Simulation summary

crystal	symmetry	measured	theory	remark	highest optical phonon frequency at Γ [cm^-1]
Ti3SnO8	No. 12	-	B3LYP	without LO-TO splitting	945
Ba2MoO5	No. 19	-	r2SCAN	without LO-TO splitting	821
Hg2Ta2O7 pyrochlore	-	-	HSE06	without LO-TO splitting	917
ZnWO4	C2/m	ZnWO4 (P2/c): highest zone-centre phonon 906 cm⁻¹ (Raman spectroscopy)	r2SCANh	without LO-TO splitting	978
Ca2Ru2O7	No. 46	-	r2SCAN	without LO-TO splitting	820
NiTa2O6	No. 60	-	r2SCAN+U	without LO-TO splitting	889
KLaMn2O6	No. 225	-	r2SCAN+U	without LO-TO splitting	794
LiAl2TaN4	Pmn21	-	r2SCAN	without LO-TO splitting	881
ScTaO4	No. 88	-	r2SCAN	without LO-TO splitting	807
wolframite-type MgMoO4	-	-	HSE06	without LO-TO splitting	933
CsPr2LuI2O12	No. 147	-	r2SCAN0	without LO-TO splitting	798
LiReO4	No. 88	-	r2SCANh	without LO-TO splitting	1014
MgSnAsP	I212121	-	HSEsol	without LO-TO splitting	349
TiTa2O4N2	No. 136	-	r2SCAN	without LO-TO splitting	911
KMg3AlSi3O10(OH)2	No. 1	-	r2SCAN	without LO-TO splitting	3888
layered perovskite Sr2TiO4	-	highest zone-centre phonon 578 cm⁻¹ (powder, Raman)	HSE06	without LO-TO splitting	575
Sr3CaB8O16	No. 2	-	r2SCAN	without LO-TO splitting	1438
Li2Ti5Mo3O20	No. 30	-	r2SCANh	without LO-TO splitting	947
BS	No. 87	BS (rhombohedral layered r-BS, R-3m): highest zone-centre phonon 1041 cm⁻¹ (powder, Raman scattering)	r2SCAN	without LO-TO splitting	967
scheelite-type BaWO4	I41/a	highest zone-centre phonon 926 cm⁻¹ (scheelite, single crystal, 300 K, Raman scattering)	r2SCANh	without LO-TO splitting	955
Rb3ReO5	No. 2	-	r2SCAN	without LO-TO splitting	882
SrSnSe2	No. 166	-	r2SCAN	without LO-TO splitting	149
Gd9Ti6TaO28	No. 1	-	r2SCAN	without LO-TO splitting	853
M-type YTaO4	-	highest zone-centre phonon 825 cm⁻¹ (powder, Raman at room temperature)	r2SCAN	without LO-TO splitting	820
B2P2O7F2	R-3	-	r2SCAN	without LO-TO splitting	1220
La14Ti12O45	P-3	-	r2SCANh	without LO-TO splitting	825
LiGaTi2O6	No. 12	-	r2SCAN	without LO-TO splitting	643
CrTiSbO6	P2/c	-	PBEsol+U	without LO-TO splitting	735
CaTa3ON5	No. 1	-	HSE06	without LO-TO splitting	935
orthorhombic GdScO3	-	highest zone-centre phonon 669 cm⁻¹ (single crystal, polarized Raman scattering at room temperature)	r2SCAN	without LO-TO splitting	663
Sc4Ti3O12	No. 160	-	r2SCAN	without LO-TO splitting	828
LuZn2Hf2F15	No. 161	-	PBE0	without LO-TO splitting	658